Computed values

Cs2 H1 Nb1 O3 (space group I4mm, tetragonal) by r2SCAN -> net magnetic moment 0.0 μB/atom
Cs3 F5 Sn1 (space group Pm, monoclinic) by HSE06 -> calculated least direct gap 4.84 eV
ordered Zr<sub>0.5</sub>Ti<sub>0.5</sub>O<sub>2</sub> (space group P2/c, monoclinic) by PBE -> density 5.18 g/cm³, energy above competing phases 26 meV/atom, cohesive energy 7.21 eV/atom; vs expt.: Zr0.5Ti0.5O2 (orthorhombic, Pbcn): density 5.15 g/cm³ (theoretical density from unit cell)
As2 Fe4 Hf1 (space group P4<sub>2</sub>/mnm, tetragonal) by r2SCAN -> formation energy -0.3 eV/atom
TaIr2Ge2 (space group Pnnm) by r2SCAN -> volume 16 Å³/atom
Ba2 F2 O2 Pd1 (space group I4/mmm, tetragonal) by PBE -> volume 18 Å³/atom; vs expt.: volume 17.19 Å³/atom (diffraction)
As2 Co2 Th1 (space group P4/nmm, tetragonal) by r2SCAN -> density 10.23 g/cm³, energy above competing phases 9 meV/atom, cohesive energy 5.00 eV/atom, states at Fermi level 0.32 per eV per atom
Eu1 Hf2 O6 Rb1 (space group P-31m, trigonal) by r2SCAN -> formation energy -3.2 eV/atom
Mo3 S3 Sb1 (space group R-3, rhombohedral) by r2SCAN+rVV10 -> formation energy -0.5 eV/atom
Cu2 Lu1 Rh1 S4 (space group Pmc2<sub>1</sub>, orthorhombic) by r2SCAN -> formation energy -0.9 eV/atom
Ac1 Ce1 F6 (space group P2<sub>1</sub>/m, monoclinic) by r2SCAN+rVV10 -> density 6.94 g/cm³, energy above competing phases 24 meV/atom, cohesive energy 6.20 eV/atom
Ag3 As2 K2 Rb1 (space group R-3m, rhombohedral) by r2SCAN+rVV10 -> net magnetic moment 0.0 μB/atom
PdTi2S4 (space group Cm) by r2SCAN -> density 4.13 g/cm³, energy above competing phases 57 meV/atom, cohesive energy 4.87 eV/atom
HfMn2 (space group Fd-3m) by PBE -> largest atomic moment 0.86 μB, magnetisation 0.40 T, size of the spin polarisation at Fermi level 29 %, lead of parallel spins over the best other order 13 meV per magnetic atom
Cs1 O3 (space group P2<sub>1</sub>/m, monoclinic) by r2SCAN -> net magnetic moment 0.0 μB/atom
Rb2PtI6 (space group Fm-3m) by rev-vdW-DF2 -> volume 39 Å³/atom; vs expt.: volume 39.20 Å³/atom (diffraction)